Simulation summary

HSE06 gives orthopyroxene MnGeO3 a lattice parameter a of 5.491 Å, a b-axis length of 19.317 Å and a c-axis lattice parameter of 9.329 Å. In experiments on it, a = 5.437, b = 19.245, c = 9.228 Å (diffraction, on the paper's own axes).
rev-vdW-DF2 predicts that orthorhombic LuFeO3 (space group Pnma) has a lattice parameter a of 5.592 Å, a b-axis length of 7.539 Å and a c-axis lattice parameter of 5.176 Å. Experiment gives it a = 5.547, b = 7.565, c = 5.213 Å (diffraction, on the paper's own axes).
PBE+D3 gives L12 LuPd3 a lattice parameter a of 4.032 Å. Experimentally, it has a = 4.036 Å (diffraction).
PBEsol predicts that K3Cu3Th2S7 (space group Cmcm) has a lattice parameter a of 4.005 Å, a b-axis length of 14.057 Å and a c-axis lattice parameter of 24.358 Å.
PBEsol predicts that Lu5In3 (space group P63/mcm) has a lattice parameter a of 8.758 Å and a c-axis lattice parameter of 6.270 Å.
vdW-DF-cx gives CsSmGeSe4 (space group P212121) a lattice parameter a of 6.666 Å, a b-axis length of 7.048 Å and a c-axis lattice parameter of 18.238 Å. In experiments on it, a = 6.707, b = 7.067, c = 18.334 Å (298 K, diffraction, on the paper's own axes).
rev-vdW-DF2 gives Pb2Nb2O3(SeO3)4 (space group C2/c) a lattice parameter a of 26.739 Å, a b-axis length of 7.041 Å, a c-axis lattice parameter of 7.702 Å and a beta of 94.00 degrees.
r²SCAN predicts that UAl3 (space group Pm-3m) has a lattice parameter a of 4.288 Å. When UAl3 (Pm-3m) is measured, a = 4.287 Å (cubic).
r2SCAN+rVV10 gives HoAu2 (space group I4/mmm) a lattice parameter a of 3.674 Å and a c-axis lattice parameter of 8.923 Å. Measurements on it find a = 3.675 Å (C11 type).
vdW-DF-cx gives rocksalt AgBr a lattice parameter a of 5.708 Å. Experimentally, it has a = 5.767 Å (rock salt).
PBE+D3 gives NdB4 (space group P4/mbm) a lattice parameter a of 7.182 Å and a c-axis lattice parameter of 4.088 Å. In experiments on it, a = 7.22, c = 4.102 Å.
optB88-vdW gives cubic CsPbCl3 (space group Pm-3m) a lattice parameter a of 5.662 Å. When it is measured, a = 5.61 Å (cubic perovskite).
r2SCAN0 predicts that Cs2CdGe3Se8 (space group P212121) has a lattice parameter a of 7.775 Å, a b-axis length of 13.251 Å and a c-axis lattice parameter of 17.898 Å. As measured, it has a = 7.705, b = 12.682, c = 17.821 Å (293 K, diffraction, on the paper's own axes).
r2SCANh predicts that α-Bi2O3 (space group P21/c) has a lattice parameter a of 5.843 Å, a b-axis length of 8.248 Å, a c-axis lattice parameter of 7.518 Å and a beta of 113.07 degrees. In experiments on it, a = 5.849, b = 8.166, c = 7.51 Å (monoclinic alpha, P21/c setting, on the paper's own axes).
r2SCAN+D3 predicts that M'-YTaO4 (space group P2/c) has a lattice parameter a of 5.105 Å, a b-axis length of 5.430 Å, a c-axis lattice parameter of 5.294 Å and a beta of 96.45 degrees. Measurements on it find a = 5.109, c = 5.296 Å (powder, synchrotron X-ray diffraction, on the paper's own axes).
r2SCAN+D4 gives hcp Tc (space group P63/mmc) a lattice parameter a of 2.731 Å and a c-axis lattice parameter of 4.372 Å. Experimentally, it has a = 2.741, c = 4.398 Å (hcp, 298 K).
rVV10 predicts that MnI2 (space group P-3m1) has a lattice parameter a of 4.152 Å and a c-axis lattice parameter of 6.750 Å. In experiments on it, a = 4.16 Å.
B3LYP gives B6P (space group R-3m) a lattice parameter a of 5.990 Å and a c-axis lattice parameter of 11.862 Å. Experiment gives it a = 5.989, c = 11.859 Å (powder X-ray diffraction).
r2SCAN+D4 gives beta-FeB (space group Pnma) a lattice parameter a of 5.461 Å, a b-axis length of 2.919 Å and a c-axis lattice parameter of 4.034 Å. Measurements on it find a = 5.501, b = 2.948, c = 4.06 Å (powder X-ray diffraction, on the paper's own axes).
LAK predicts that CdSiP2 (space group I-42d) has a lattice parameter a of 5.769 Å and a c-axis lattice parameter of 10.533 Å. As measured, CdSiP2 (I-42d) has a = 5.678, c = 10.431 Å (chalcopyrite, 298 K).
HSEsol predicts that LaIr3 (space group R-3m) has a lattice parameter a of 5.323 Å and a c-axis lattice parameter of 26.288 Å. As measured, LaIr3 (R-3m) has a = 5.32, c = 26.34 Å (rhombohedral PuNi3 type, hexagonal setting, diffraction).
RPBE predicts that Ti2Ag (space group I4/mmm) has a lattice parameter a of 2.973 Å and a c-axis lattice parameter of 12.166 Å. Measurements on it find a = 2.95 Å (MoSi2 type (C11b)).
BEEF-vdW predicts that cubic Hf3N4 (space group I-43d) has a lattice parameter a of 6.738 Å. When Hf3N4 (I-43d) is measured, a = 6.702 Å (powder).
optB88-vdW predicts that Cs (space group Fm-3m) has a lattice parameter a of 7.461 Å.